DFT results

* TaMo$_2$ (I4/mmm, No. 139): PBEsol crystallographic density D$_x$ 12.89 g/cm^3, mean nearest-neighbor separation 2.729 Å, lattice parameter a 3.169 Å, cell length c 9.565 Å, mean distance d$_{avg}$ of the 10 nearest atoms from the Mo site 2.824 Å
* α-Pt$_2$Si, +2.25% uniaxial strain along [100]: r²SCAN volume per atom 15.5 Å3/atom; vs expt.: unstrained Pt2Si (I4/mmm): volume = 15.49 Å³/atom (diffraction)
* Rb$_3$VO$_8$ (I$\bar{4}$2m, No. 121): PBEsol+U volume per atom 15.7 Å3/atom
* cubic CdSe (F$\bar{4}$3m, No. 216), -0.5% biaxial strain in the (001) plane: PET-OMAD-S (machine-learned potential) E(ε) − E(0) 0.183 meV/atom, mean in-plane stress σ$_∥$ (positive = tensile) -0.207 GPa
* AlBPSb (P3m1): PET-OMAD-S (machine-learned potential) E$_{form}$ -0.07 eV atom⁻¹
* ScAgO$_2$ (P6$_3$/mmc, No. 194): PBEsol lattice parameter a 3.196 Å, cell length c 12.28 Å, crystallographic density D$_x$ 5.652 g/cm^3, mean nearest-neighbor separation 2.064 Å
* Ti$_3$AlGe (Pm$\bar{3}$m, No. 221): PBE Poisson's ratio (Hill) 0.311
* TiRuGe (P4/nmm): r²SCAN elastic constant C$_{33}$ 265.6 GPa, elastic constant C$_{44}$ 37.32 GPa, isotropically averaged Drude plasma energy 3.262 eV, ħω_p,ab 3.405 eV, intraband plasma energy for polarisation parallel to the c axis 2.955 eV, orientation-averaged ρλ product 21.99 10⁻¹⁶ Ω m²
* PbSnSe2 (R-3m): PET-OMAD-S (machine-learned potential) (remark: without LO-TO splitting) maximum zone-center phonon frequency (no LO-TO splitting) 137 cm⁻¹
* NbAl (I41/amd): PBEsol ρ(300 K) 24.0 μΩ-cm
* PdNiSi$_4$ (R$\bar{3}$m, No. 166): r²SCAN volume per atom 14.5 Å3/atom
* L12 TaCo$_3$ (Pm$\bar{3}$m, No. 221), +1% uniaxial strain along [001]: PET-OMat-S (machine-learned potential) volume per atom 12.0 Å3/atom; vs expt.: unstrained TaCo3 (Pm-3m): volume = 12.36 Å³/atom (diffraction)